DFT results

## chalcopyrite cadmium germanium diarsenide
PBEsol results
stiffness matrix element C44: 38.37 GPa
Poisson's ratio from the Hill-averaged bulk and shear moduli: 0.296
longitudinal wave speed c_L in a polycrystal: 4.227 km s⁻¹
shear sound speed (polycrystalline): 2.276 km s⁻¹
θ_D^el: 258.4 K
lab value: C44 = 42.1 GPa (tetragonal, single crystal, 298 K), Poisson's ratio = 0.32, longitudinal speed of sound = 3.78 km/s, Debye temperature = 253 K (single crystal)

## Al2AsP (R-3m)
GFN1-xTB (tight binding) results
stiffness matrix element C44: 52.35 GPa
Poisson's ratio from the Hill-averaged bulk and shear moduli: 0.322
longitudinal wave speed c_L in a polycrystal: 5.859 km s⁻¹
shear sound speed (polycrystalline): 3.001 km s⁻¹
θ_D^el: 390.8 K

## InAlNSb (R3m)
MACE-MPA-0 (machine-learned potential) results
stiffness matrix element C44: 28.43 GPa
Poisson's ratio from the Hill-averaged bulk and shear moduli: 0.352
longitudinal wave speed c_L in a polycrystal: 4.131 km s⁻¹
shear sound speed (polycrystalline): 1.972 km s⁻¹
θ_D^el: 235.5 K

## hafnium germanate (I41/a)
PET-OMAD-S (machine-learned potential) results
stiffness matrix element C44: 77.75 GPa
Poisson's ratio from the Hill-averaged bulk and shear moduli: 0.318
longitudinal wave speed c_L in a polycrystal: 6.450 km s⁻¹
shear sound speed (polycrystalline): 3.334 km s⁻¹
θ_D^el: 512.1 K

## GaLaRu (P4/nmm)
PET-MAD-S 1.6 (machine-learned potential) results
stiffness matrix element C44: 15.34 GPa
Poisson's ratio from the Hill-averaged bulk and shear moduli: 0.245

## Si3Sn (P3m1)
PBEsol results
stiffness matrix element C44: 35.66 GPa
Poisson's ratio from the Hill-averaged bulk and shear moduli: 0.262
theoretical Vickers hardness (H_v, empirical model): 6.273 GPa
longitudinal wave speed c_L in a polycrystal: 5.961 km s⁻¹
shear sound speed (polycrystalline): 3.386 km s⁻¹
θ_D^el: 392.7 K

## CSiW2 (P-6m2)
PET-MAD-S 1.6 (machine-learned potential) results
stiffness matrix element C44: 194.6 GPa
Poisson's ratio from the Hill-averaged bulk and shear moduli: 0.275
longitudinal wave speed c_L in a polycrystal: 5.914 km s⁻¹
shear sound speed (polycrystalline): 3.293 km s⁻¹
θ_D^el: 470.4 K

## zinc-blende gallium monoarsenide
PBEsol results
stiffness matrix element C44: 55.20 GPa
Poisson's ratio from the Hill-averaged bulk and shear moduli: 0.243
theoretical Vickers hardness (H_v, empirical model): 6.533 GPa
longitudinal wave speed c_L in a polycrystal: 4.904 km s⁻¹
shear sound speed (polycrystalline): 2.858 km s⁻¹
θ_D^el: 333.5 K
lab value: C44 = 59.52 GPa (single crystal, 298 K), Poisson's ratio = 0.244 (isotropic average of measured elastic constants), microindentation hardness = 721 kgf/mm², longitudinal speed of sound = 5.12 km/s, transverse speed of sound = 3.35 km/s (single crystal, 300 K, piezoelectrically active shear mode), Debye temperature = 344 K (0 K)

## MgCuSn (F-43m)
PBEsol results
stiffness matrix element C44: 39.77 GPa
Poisson's ratio from the Hill-averaged bulk and shear moduli: 0.272
longitudinal wave speed c_L in a polycrystal: 4.592 km s⁻¹
shear sound speed (polycrystalline): 2.571 km s⁻¹
θ_D^el: 316.9 K

## zinc-blende CdTe (F-43m)
PBEsol results
stiffness matrix element C44: 19.70 GPa
Poisson's ratio from the Hill-averaged bulk and shear moduli: 0.348
longitudinal wave speed c_L in a polycrystal: 3.231 km s⁻¹
shear sound speed (polycrystalline): 1.558 km s⁻¹
θ_D^el: 160.4 K
lab value: C44 = 20.61 GPa (zinc blende, 77 K), Poisson's ratio = 0.41 (zincblende), longitudinal speed of sound = 3.08 km/s, transverse speed of sound = 1.7 km/s (zincblende, 300 K), Debye temperature = 160.8 K (from elastic constants, limit T to 0 K)

## Al (Fm-3m)
r²SCAN results
stiffness matrix element C44: 49.55 GPa
free-carrier plasma energy averaged over all directions: 12.34 eV
product of resistivity and electron mean free path, averaged over directions: 5.361 10⁻¹⁶ Ω m²
Poisson's ratio from the Hill-averaged bulk and shear moduli: 0.291
longitudinal wave speed c_L in a polycrystal: 7.370 km s⁻¹
shear sound speed (polycrystalline): 4.003 km s⁻¹
lab value: C44 = 28.34 GPa (single crystal, 300 K), plasma energy = 14.8 eV, product of resistivity and mean free path = 7.6 10⁻¹⁶ Ω m² (single crystal, by Fuchs' model, residual resistivity against thickness), Poisson's ratio = 0.33 (fcc), longitudinal speed of sound = 6.42 km/s (approximate), transverse speed of sound = 3.04 km/s (298 K)

## Ga2PSb (I-42d)
PET-OMAD-S (machine-learned potential) results
stiffness matrix element C44: 50.15 GPa
Poisson's ratio from the Hill-averaged bulk and shear moduli: 0.255
theoretical Vickers hardness (H_v, empirical model): 5.607 GPa
longitudinal wave speed c_L in a polycrystal: 4.703 km s⁻¹
shear sound speed (polycrystalline): 2.699 km s⁻¹
θ_D^el: 310.3 K

## C2SiTa (R-3m)
PET-MAD-S 1.6 (machine-learned potential) results
stiffness matrix element C44: 111.0 GPa
Poisson's ratio from the Hill-averaged bulk and shear moduli: 0.283
longitudinal wave speed c_L in a polycrystal: 6.682 km s⁻¹
shear sound speed (polycrystalline): 3.675 km s⁻¹
θ_D^el: 569.0 K

## InAl2P2As (I-4m2)
PET-OMAD-S (machine-learned potential) results
stiffness matrix element C44: 44.87 GPa
Poisson's ratio from the Hill-averaged bulk and shear moduli: 0.293
theoretical Vickers hardness (H_v, empirical model): 5.196 GPa
longitudinal wave speed c_L in a polycrystal: 5.624 km s⁻¹
shear sound speed (polycrystalline): 3.045 km s⁻¹
θ_D^el: 356.8 K

## AuAgCd2 (Fm-3m)
vdW-DF-cx results
stiffness matrix element C44: 66.11 GPa
Poisson's ratio from the Hill-averaged bulk and shear moduli: 0.388

## θ-Al2Cu (I4/mcm)
PET-OMAD-S (machine-learned potential) results
stiffness matrix element C44: 29.26 GPa
Poisson's ratio from the Hill-averaged bulk and shear moduli: 0.344
longitudinal wave speed c_L in a polycrystal: 5.744 km s⁻¹
shear sound speed (polycrystalline): 2.802 km s⁻¹
θ_D^el: 384.7 K
lab value: Poisson's ratio = 0.34, Debye temperature = 402 K (single crystal, from elastic constants, pulse-echo-overlap elastic constants at 4.2 K)

## C3MoW2 (P-6m2)
SevenNet-0 (machine-learned potential) results
stiffness matrix element C44: 139.8 GPa
Poisson's ratio from the Hill-averaged bulk and shear moduli: 0.339
longitudinal wave speed c_L in a polycrystal: 6.561 km s⁻¹
shear sound speed (polycrystalline): 3.237 km s⁻¹
θ_D^el: 493.5 K

## Li (Im-3m), at 1 GPa
PBEsol results
stiffness matrix element C44: 11.32 GPa
Poisson's ratio from the Hill-averaged bulk and shear moduli: 0.384
lab value: Li (bcc, Im-3m) at ambient pressure: C44 = 8.89 GPa (single crystal, 298 K), Poisson's ratio = 0.36 (298 K)

## L21 MgNi2Sn
LDA results
stiffness matrix element C44: 93.73 GPa
Poisson's ratio from the Hill-averaged bulk and shear moduli: 0.324
longitudinal wave speed c_L in a polycrystal: 5.248 km s⁻¹
shear sound speed (polycrystalline): 2.676 km s⁻¹
θ_D^el: 374.1 K

## CaGe2MgO6 (R-3)
PET-OMAD-S (machine-learned potential) results
stiffness matrix element C44: 37.11 GPa
Poisson's ratio from the Hill-averaged bulk and shear moduli: 0.254
longitudinal wave speed c_L in a polycrystal: 6.932 km s⁻¹
shear sound speed (polycrystalline): 3.979 km s⁻¹
θ_D^el: 570.7 K

## calcium difluoride (Fm-3m)
PBEsol results
stiffness matrix element C44: 33.55 GPa
Poisson's ratio from the Hill-averaged bulk and shear moduli: 0.292
longitudinal wave speed c_L in a polycrystal: 6.652 km s⁻¹
shear sound speed (polycrystalline): 3.602 km s⁻¹
θ_D^el: 504.9 K
lab value: C44 = 33.9 GPa (293 K), Poisson's ratio = 0.29 (fluorite, isotropic polycrystal average), longitudinal speed of sound = 6.68 km/s (fluorite), transverse speed of sound = 3.659 km/s (fluorite, 298 K, Hill average of single-crystal constants, pulse ultrasonic), Debye temperature = 474 K (from Debye-type fit to thermal expansion)

## TiAlN2 (P4/mmm)
PET-OMAD-S (machine-learned potential) results
stiffness matrix element C44: 162.9 GPa
Poisson's ratio from the Hill-averaged bulk and shear moduli: 0.186
longitudinal wave speed c_L in a polycrystal: 9.902 km s⁻¹
shear sound speed (polycrystalline): 6.150 km s⁻¹
θ_D^el: 971.0 K

## MoSi2-type AlAu2 (I4/mmm)
CHGNet 0.3.0 (machine-learned potential) results
remark: doubtful: it relaxed to a cell whose proportions differ from the given one's by over 8%
stiffness matrix element C44: 8.62 GPa
Poisson's ratio from the Hill-averaged bulk and shear moduli: 0.479

## body-centered cubic elemental sodium
LDA results
stiffness matrix element C44: 7.04 GPa
Poisson's ratio from the Hill-averaged bulk and shear moduli: 0.347
lab value: C44 = 4.3 GPa (bcc, single crystal), Poisson's ratio = 0.34 (bcc, 298 K)

## tetragonal germanium(IV) oxide
PBEsol results
stiffness matrix element C44: 142.6 GPa
Poisson's ratio from the Hill-averaged bulk and shear moduli: 0.258
longitudinal wave speed c_L in a polycrystal: 8.113 km s⁻¹
shear sound speed (polycrystalline): 4.635 km s⁻¹
θ_D^el: 726.7 K
lab value: C44 = 161.5 GPa (single crystal, ultrasonics), Poisson's ratio = 0.26 (tetragonal, isotropic average), longitudinal speed of sound = 8.56 km/s (rutile, 298 K), transverse speed of sound = 4.9 km/s (rutile, 298 K), Debye temperature = 773.3 K (rutile, 293 K, from elastic constants, Hill average of single-crystal elastic constants, ultrasonic pulse)

## AlB2-type niobium diboride, at 4 gigapascals
PET-OMAD-S (machine-learned potential) results
stiffness matrix element C44: 230.4 GPa
Poisson's ratio from the Hill-averaged bulk and shear moduli: 0.200
longitudinal wave speed c_L in a polycrystal: 8.578 km s⁻¹
shear sound speed (polycrystalline): 5.255 km s⁻¹
θ_D^el: 831.4 K
lab value: NbB2 (P6/mmm) at ambient pressure: Debye temperature = 606 K (calorimetric, low temperature, acoustic modes only convention, low-temperature heat capacity)

## MgZnTe2 (R3m)
PET-OMAD-S (machine-learned potential) results
stiffness matrix element C44: 13.00 GPa
Poisson's ratio from the Hill-averaged bulk and shear moduli: 0.330
longitudinal wave speed c_L in a polycrystal: 3.616 km s⁻¹
shear sound speed (polycrystalline): 1.822 km s⁻¹
θ_D^el: 194.4 K

## AlGa3P4 (R3m)
PET-OMAD-S (machine-learned potential) results
stiffness matrix element C44: 38.66 GPa
Poisson's ratio from the Hill-averaged bulk and shear moduli: 0.265
theoretical Vickers hardness (H_v, empirical model): 6.683 GPa
longitudinal wave speed c_L in a polycrystal: 6.118 km s⁻¹
shear sound speed (polycrystalline): 3.458 km s⁻¹
θ_D^el: 420.5 K

## Ti2CuAl (P4/mmm)
MACE-MPA-0 (machine-learned potential) results
stiffness matrix element C44: 89.43 GPa
Poisson's ratio from the Hill-averaged bulk and shear moduli: 0.314
longitudinal wave speed c_L in a polycrystal: 6.198 km s⁻¹
shear sound speed (polycrystalline): 3.227 km s⁻¹
θ_D^el: 432.9 K

## N3Sc2Y (I4/mmm)
PET-OMAD-S (machine-learned potential) results
stiffness matrix element C44: 143.0 GPa
Poisson's ratio from the Hill-averaged bulk and shear moduli: 0.185
longitudinal wave speed c_L in a polycrystal: 8.700 km s⁻¹
shear sound speed (polycrystalline): 5.410 km s⁻¹
θ_D^el: 769.4 K

## Al2As2InN (I-4m2)
PBEsol results
stiffness matrix element C44: 38.60 GPa
Poisson's ratio from the Hill-averaged bulk and shear moduli: 0.319
theoretical Vickers hardness (H_v, empirical model): 5.290 GPa
longitudinal wave speed c_L in a polycrystal: 5.215 km s⁻¹
shear sound speed (polycrystalline): 2.687 km s⁻¹
θ_D^el: 335.9 K

## Mg2Te3Zn (I-4m2)
PET-OMAD-S (machine-learned potential) results
stiffness matrix element C44: 18.43 GPa
Poisson's ratio from the Hill-averaged bulk and shear moduli: 0.337
longitudinal wave speed c_L in a polycrystal: 3.629 km s⁻¹
shear sound speed (polycrystalline): 1.801 km s⁻¹
θ_D^el: 190.6 K